SbSeI (antimony selenide iodide) (Pnma, No. 62) was studied in HSE06+D3, where its atomic volume equals 29.5 A^3/atom. Experiment gives it a volume of 31.15 Å³/atom (diffraction).
Within r2SCAN, UYB8 (Cmmm, No. 65) is found to have a magnetization M of 0.00 μB/atom.
Within r²SCAN+rVV10, SnLi2Se3 (Cmc21, No. 36) is found to have a magnetization M of 0.00 μB/atom.
Within r2SCAN, Cd2SbBr (I-42d) is found to have a shear modulus μ of 7 GPa and an elastic modulus (E) of 19 GPa.
MgZrO3 (magnesium zirconium trioxide) (R-3, No. 148) (temperature: 300, mass of: Zr, mass: 24.3) was studied in Boltzmann equation in r²SCAN, with Zr's mass set to 24.3, where its κ_l,avg (300 K, BTE, r2SCAN, mass of one element modified) equals 11.51 W/(m·K), its phonon thermal conductivity κ_ph in the highest-κ direction at 300 K, from the Boltzmann equation with r2SCAN and a modified mass for one element equals 11.72 W/(m·K), its lattice thermal conductivity along the least conductive direction at 300 K (BTE, r2SCAN, one element's atomic mass modified) equals 11.08 W/(m·K), its r2SCAN-BTE phonon thermal conductivity anisotropy factor (highest/lowest direction) at 300 K after changing the atomic mass of one element equals 1.06, its orientationally averaged lattice thermal conductivity κ_l at 300 K with monoisotopic elements and mass substitution on one species (Peierls–Boltzmann equation, r2SCAN) equals 11.63 W/(m·K) and its r²SCAN BTE mode-averaged phonon linewidth normalized by frequency at 300 K with mass substitution on one element equals 1.59 %.
Within r2SCAN, a (010) slab of PdZr3C (Cmcm, No. 63) is found to have a specific surface energy of 1.77 J/m^2.
Ga2AgAsSe2 (I-4m2, No. 119) was studied in r²SCAN+rVV10, where its atomic volume equals 23.9 A^3/atom.
Within HSE06, Cu2SiS3 (Cmc21, No. 36) is found to have a calculated smallest direct band-gap energy E_g,dir of 2.73 eV, a ρ_calc of 3.89 g/cm^3 and a decomposition energy ΔE_d (compound minus competing phases) of -28 meV atom⁻¹. Measurements on it find a density of 3.81 g/cm³ (high-temperature form). Measurements on Cu2SiS3 (Cc) find a band gap of 2.56 eV (powder).
A (10-1) slab of Al3YN4 (Cm, No. 8) was studied in r2SCAN, where its specific surface energy equals 1.43 J/m^2.
Within the Boltzmann equation for a metal (on r²SCAN's electron-phonon coupling, with PBEsol's spin-orbit correction), ZnHf3N (Cmcm, No. 63) is found to have an electron λ_mfp (300 K, r2SCAN, any SOC correction applied) of 3.4 nm, a resistivity due to electron-phonon scattering at 300 K of 44.17 μΩ cm, a ρ(300 K) for 8 nm × 8 nm wire (r2SCAN, SOC-corrected where applicable) of 29.5 μΩ cm, a r2SCAN Drude scattering time τ of electrons at 300 K, including any SOC correction of 7.5 fs, a resistivity anisotropy ρ_max/ρ_min (r2SCAN, with any spin-orbit correction) of 3.55 and a r2SCAN electron-phonon resistivity at 300 K in the lowest-resistivity direction, including any SOC correction of 24.03 μΩ cm.
Within r²SCAN+U, NiAs2O6 (P-31m, No. 162) is found to have a ρ_calc of 5.76 g/cm^3 and a decomposition energy ΔE_d (compound minus competing phases) of -52 meV atom⁻¹.
CaPdF4 (I4/mcm) was studied in r²SCAN+rVV10, where its ρ_calc equals 4.66 g/cm^3, its decomposition energy ΔE_d (compound minus competing phases) equals 13 meV atom⁻¹ and its crystal binding energy relative to isolated atoms equals 4.55 eV/atom. When it is measured, the density is 4.58 g/cm³ (KBrF4 type, X-ray).
GaZrCu2 (Fm-3m, No. 225) (spin-orbit: if heavy) was studied in linear response in r²SCAN, where its λ_e-ph equals 0.48.
Within r2SCAN, Na2BaSi2O6 (P21) is found to have a K_0 of 62 GPa.
Within r2SCAN, a (101) slab of GaFeTa4 (P4/mcc, No. 124) is found to have a vacuum work function of 4.25 eV.
Within HSE06, Sr2LuBiO6 (P21/c) is found to have a calculated smallest direct band-gap energy E_g,dir of 4.09 eV, a ρ_calc of 7.53 g/cm^3 and a decomposition energy ΔE_d (compound minus competing phases) of -48 meV atom⁻¹.
CaGa2Ge2O8 (P-1) was studied in r²SCAN+rVV10, where its largest longitudinal-mode acousto-optic figure of merit equals 3.29 10⁻¹⁵ s³/kg, its largest Brillouin scattering figure of merit n⁷p²/ρv equals 92.7 10⁻⁹ m² s/kg, its mean refractive index change per unit pressure equals 5.41 10⁻³ per GPa and its maximum stress-optic coefficient equals 11.82 per TPa.
Within HSE06, Zn2OS (I-42d) is found to have a formation energy from the elements of -1.19 eV/atom.
Within r2SCAN, HgMg3S4 (Pmn21, No. 31) is found to have a formation energy from the elements of -1.29 eV/atom.
Within r²SCAN+U+rVV10, TiLa2O5 (Pnma, No. 62) is found to have an atomic volume of 15.4 A^3/atom. Experiment gives TiLa2O5 (Pnma) a volume of 15.46 Å³/atom (293 K, diffraction).
A (11-1) slab of NbTi5C3 (C2/m, No. 12) was studied in r²SCAN+rVV10, where its specific surface energy equals 3.09 J/m^2.
Pd6AgHg5 (P2/m) was studied in Meep, on r²SCAN, where its polarization extinction ratio (PER) of the wire grid at 248 nm equals 21.8 dB and its transmission of the wire grid at 248 nm equals 43 %.
LuYO4 (Cm, No. 8) was studied in HSE06, where its calculated smallest direct band-gap energy E_g,dir equals 5.93 eV and its calculated band gap with SOC equals 5.82 eV.
Within r²SCAN+rVV10, for the best-conducting or the mean polarisation, tetragonal InTe (I4/mcm) is found to have a photon energy at which the imaginary part of the interband dielectric function reaches 1 (highest-conductivity polarization or polarization average) of 1.10 eV.
Within r2SCAN, NiZrSb (Pnma, No. 62) is found to have an atomic volume of 17.8 A^3/atom.
Ba2S3 (I41md) was studied in HSEsol, where its magnetization M equals 0.00 μB/atom.
Within an independent-particle absorption spectrum (r²SCAN, shifted to HSE06's gap), MnCsH3 (R-3m, No. 166) is found to have a calculated optical absorption edge minus bandgap of 0.39 eV, a 589 nm birefringence of 0.467 and a real refractive index (589 nm) of 2.19.
Al3AuTa2 (P63/mmc, No. 194) was studied in PBEsol, where its formation energy from the elements equals -0.38 eV/atom.
Ti2ON2 (P1, No. 1) was studied in r²SCAN+rVV10, where its largest longitudinal-mode acousto-optic figure of merit equals 0.70 10⁻¹⁵ s³/kg, its largest Brillouin scattering figure of merit n⁷p²/ρv equals 208 10⁻⁹ m² s/kg, its mean refractive index change per unit pressure equals 0.46 10⁻³ per GPa and its maximum stress-optic coefficient equals 7.70 per TPa.
Within HSE06, AlCdCuTe3 (Cm, No. 8) is found to have a lattice thermal conductivity along the most conductive direction at 300 K from the Boltzmann transport equation with HSE06 of 5.87 W/(m·K).
Within r2SCAN, a (010) slab of Ga3InN4 (Pmn21, No. 31) is found to have a specific surface energy of 1.68 J/m^2.
Within strained cells' levels (r²SCAN, without spin-orbit coupling), MgZn4S5 (I-4) (temperature: 600, bands: hse06, carriers: electrons, doping: 19) is found to have a deformation potential Ξ of the conduction band of 6.1 eV.